WC run on ordered Ba0.5Sr0.5TiO3 (space group Fm-3m), +0.5% biaxial strain parallel to (110) finished: calculated smallest direct gap = 1.662 eV [lab value: Ba0.5Sr0.5TiO3 (alloy, Pm-3m): smallest direct gap 3.96 eV (film, optical transmittance)]
PBE+D3 run on kochkarite (PbBi4Te7) finished: calculated smallest direct gap = 0.333 eV [lab value: band gap 0.2 eV]